When iridium germanide (Ir₃Ge₇) (Im3̄m) (ε_[001] = -0.5%, uniaxial) is calculated with PET-MAD-S 1.6 (machine-learned potential), the average volume per atom is 16.5 A^3/atom.

When LiSrP (P-62m) is calculated with LDA, the average volume per atom is 21.1 A^3/atom.

When RuNi2Cu (R3m) is calculated with MACE-MPA-0 (machine-learned potential), the average volume per atom is 12.1 A^3/atom.

When SrZn2Sb2 (P-3m1) is measured, the volume is 27.06 Å³/atom (diffraction). When strontium zinc antimonide (SrZn₂Sb₂) (P3̄m1) is calculated with MACE-MPA-0 (machine-learned potential), the average volume per atom is 27.9 A^3/atom.

When eta-Hf₃N₂ (ε_[0001] = -2%, uniaxial) is calculated with PBE, the average volume per atom is 13.8 A^3/atom.

We ran optB88-vdW on ordered Hf₀.₅Ti₀.₅O₂ (C2) (biaxially strained by -2% in the (001) plane) and found that its average volume per atom is 12.8 A^3/atom.

When ordered Mg₀.₂₅Zn₀.₇₅Te (Cm) is calculated with PBE+D3, the average volume per atom is 30.0 A^3/atom.

When the Ru-Cu-Al compound RuCuAl₂ (P4/mmm) is calculated with SevenNet-0 (machine-learned potential), the average volume per atom is 13.1 A^3/atom.

In experiments on PbTe (Fm-3m), the volume is 29.18 Å³/atom (diffraction). When rock-salt PbTe (Fm-3m) is calculated with LDA, the average volume per atom is 32.6 A^3/atom.

When the Ti-Ta-Mo-Co compound TiTaMoCo₉ (P4mm) is calculated with MACE-MPA-0 (machine-learned potential), the average volume per atom is 11.9 A^3/atom.

When ordered Hg₀.₅Zn₀.₅Se₀.₅Te₀.₂₅S₀.₂₅ (P3m1) is calculated with PBEsol, the average volume per atom is 25.9 A^3/atom.

When thallium indium iodide (Tl₂InI₃) (Cmmm) (pressure: 3 GPa) is calculated with LDA, the average volume per atom is 30.5 A^3/atom.